At the CAM-B3LYP level, cubic antiperovskite Ca$_{3}$GeO shows a theoretical widest gap near the Fermi level of 2.809 eV and a theoretical gap between filled and empty levels of 2.809 eV. In the lab, Ca3GeO (Imma) shows an optical gap of 0.8 eV (from a Tauc plot for a direct gap, at room temperature, by diffuse reflectance, on a pressed powder). At the HSE06 hybrid DFT level, neutral Vac$_{\mathrm{Fr}}$ (7-fold site) in francium selenide (Fr$_{2}$Se$_{3}$) (space group Cc) (periodic cell with 30 atoms) shows a theoretical widest gap near the Fermi level of 1.324 eV, a net spin moment of the cell of 1 μB and a largest spin moment on one atom of 0.194 μB. At the HSE06 hybrid DFT level, Ba$_{3}$InSe$_{4}$Br (space group Fmmm) shows a theoretical widest gap near the Fermi level of 3.187 eV and a theoretical gap between filled and empty levels of 3.187 eV. At the HSE06 hybrid DFT level, Pd$_{\mathrm{Ta}}$ in barium lanthanum tantalum oxide (Ba$_{2}$LaTaO$_{6}$) (space group R$\bar{3}$) (site fraction 1/4) shows a theoretical widest gap near the Fermi level of 2.397 eV, a net spin moment of the cell of 1 μB and a largest spin moment on one atom of 0.442 μB. According to RS-DDH, vanadium on the Sn site in strontium tin sulfide (SrSnS$_{3}$) (space group R$\bar{3}$) (site fraction 1/6) (remark: doubtful: the step to a band edge, which was taken from another method's bands, may not hold here) has a theoretical widest gap near the Fermi level of 2.038 eV and a theoretical gap between filled and empty levels of 2.038 eV. At the DFT-LDA level, S$_{\mathrm{P}}$ (site 2 of 4) in InGa$_{3}$P$_{3}$As (space group Cm) (site fraction 1/12) shows a theoretical widest gap near the Fermi level of 0.631 eV and a theoretical gap between filled and empty levels of 0.000 eV. According to B3LYP, In$_{\mathrm{Zn}}$ in magnesium zinc sulfide (Mg$_{2}$ZnS$_{3}$) (space group Cc) (site fraction 1/6) has a theoretical widest gap near the Fermi level of 2.564 eV, a theoretical gap between filled and empty levels of 0.955 eV, a net spin moment of the cell of 1 μB and a largest spin moment on one atom of 0.243 μB. At the r2SCAN+D4+SOC level, In$_{8}$P$_{5}$As$_{2}$Sb (space group Amm2) shows a theoretical widest gap near the Fermi level of 0.294 eV and a theoretical gap between filled and empty levels of 0.294 eV. At the B3PW91 level, Sr3As2 (space group P-3m1) shows a theoretical widest gap near the Fermi level of 1.541 eV and a theoretical gap between filled and empty levels of 1.541 eV. According to r2SCAN+rVV10+SOC, Au substituting for Hg in Ag2HgSiS4 (space group Pmn21) (1 in 4) has a theoretical widest gap near the Fermi level of 1.008 eV and a theoretical gap between filled and empty levels of 0.000 eV. At the SCAN0 level, In7GaP8 (space group Cm) shows a theoretical widest gap near the Fermi level of 2.238 eV and a theoretical gap between filled and empty levels of 2.238 eV. According to PBE0+SOC, Cd$_{\mathrm{Zn}}$ (site 2 of 2) in beryllium zinc oxide (BeZn$_{3}$O$_{4}$) (space group Pmn2$_{1}$) (site fraction 1/12) has a theoretical widest gap near the Fermi level of 3.975 eV and a theoretical gap between filled and empty levels of 3.975 eV. According to r2SCAN+rVV10, Br substituting for I in a sheet of CaI2 (1 in 24) has a theoretical widest gap near the Fermi level of 4.434 eV and a theoretical gap between filled and empty levels of 4.434 eV. According to HSE06 hybrid DFT, barium lanthanum palladium oxide (BaLa$_{2}$PdO$_{5}$) (space group P4/mbm) has a theoretical widest gap near the Fermi level of 4.364 eV and a theoretical gap between filled and empty levels of 4.364 eV. At the r2SCAN0 level, neutral F$_{\mathrm{i}}$ in Ba$_{2}$H$_{3}$I (space group P$\bar{3}$m1) (periodic cell with 24 atoms) (remark: doubtful) shows a theoretical widest gap near the Fermi level of 2.465 eV. At the DFT (PBEsol) level, neutral Vac$_{\mathrm{Sc}}$ in scandium bismuth oxide (ScBiO$_{3}$) (space group R$\bar{3}$) (periodic cell with 30 atoms) shows a theoretical widest gap near the Fermi level of 1.331 eV and a theoretical gap between filled and empty levels of 0.000 eV. According to DSH, Li_Na in rhombohedral sodium hexafluorobismuthate (space group R-3) (1 of 4 replaced) (remark: doubtful) has a theoretical widest gap near the Fermi level of 9.221 eV. At the WC level, W$_{\mathrm{V}}$ in sulvanite-type copper vanadium telluride (site fraction 1/4) shows a theoretical widest gap near the Fermi level of 0.491 eV and a theoretical gap between filled and empty levels of 0.000 eV. At the r2SCAN+SOC level, B$_{\mathrm{P}}$ in enargite-type copper thiophosphate (site fraction 1/4) shows a theoretical widest gap near the Fermi level of 1.342 eV and a theoretical gap between filled and empty levels of 0.000 eV. According to DFT (PBEsol), nickel dicyanamide (NiC$_{4}$N$_{6}$) (space group P4$_{2}$/mnm) (remark: doubtful) has a theoretical widest gap near the Fermi level of 2.115 eV. According to HSEsol, Ge$_{\mathrm{As}}$ in CuCo$_{2}$As$_{2}$O$_{8}$ (space group P$\bar{1}$) (site fraction 1/8) (remark: doubtful) has a theoretical widest gap near the Fermi level of 0.997 eV. At the HISS level, Cd$_{2}$SeTe (space group P3m1) shows a theoretical widest gap near the Fermi level of 1.410 eV and a theoretical gap between filled and empty levels of 1.410 eV. At the HSE06 hybrid DFT level, Sr3Ga3Ge2TaO14 (space group P321) shows a theoretical widest gap near the Fermi level of 5.376 eV and a theoretical gap between filled and empty levels of 5.376 eV. According to DD-PBE0, MgZn7O8 (space group C2) has a theoretical widest gap near the Fermi level of 3.262 eV and a theoretical gap between filled and empty levels of 3.262 eV. At the HSE06 hybrid DFT level, neutral Vac$_{\mathrm{Zr}}$ in barium zirconium tungsten nitride (BaZrWN$_{4}$) (space group P2$_{1}$/m) (periodic cell with 28 atoms) shows a theoretical widest gap near the Fermi level of 1.054 eV, a theoretical gap between filled and empty levels of 1.054 eV, a net spin moment of the cell of 0.000 μB and a largest spin moment on one atom of 0.605 μB. According to HSE06 hybrid DFT, tin zinc sulfide (SnZnS$_{2}$) (space group P6$_{3}$mc) has a theoretical widest gap near the Fermi level of 0.981 eV and a theoretical gap between filled and empty levels of 0.981 eV. At the PBE0 level, B-V2O5 (space group C2/c) shows a theoretical widest gap near the Fermi level of 3.539 eV and a theoretical gap between filled and empty levels of 3.539 eV. In experiments on V2O5 (orthorhombic alpha-V2O5, Pmmn), the optical gap is 2.47 eV (powder, UV-Vis absorption). According to B3PW91, Re$_{\mathrm{Si}}$ in tribarium silicate (Ba$_{3}$SiO$_{5}$) (space group I4/mcm) (site fraction 1/4) has a theoretical widest gap near the Fermi level of 2.185 eV, a theoretical gap between filled and empty levels of 2.185 eV, a net spin moment of the cell of 1 μB and a largest spin moment on one atom of 0.708 μB. At the HSE06 hybrid DFT level, La3Y2LuO9 (space group P3m1) shows a theoretical widest gap near the Fermi level of 3.159 eV and a theoretical gap between filled and empty levels of 3.159 eV. At the SCAN level, I substituting for Te in Al2Se2Te (space group I41md) (1 in 8) shows a theoretical widest gap near the Fermi level of 1.665 eV and a theoretical gap between filled and empty levels of 0.853 eV. According to PBE0-1/3, 3R-molybdenum disulfide has a theoretical widest gap near the Fermi level of 2.434 eV and a theoretical gap between filled and empty levels of 2.434 eV. According to HSE06 hybrid DFT, Hg$_{\mathrm{Zn}}$ (site 2 of 2) in beta-zinc diphosphide (space group P2$_{1}$/c) (site fraction 1/16) (remark: doubtful: the cell isn't fully relaxed) has a theoretical widest gap near the Fermi level of 1.421 eV and a theoretical gap between filled and empty levels of 1.421 eV. As measured, undoped ZnP2 (beta, monoclinic, P21/c) has a band gap of 1.6 eV (exciton optical spectroscopy).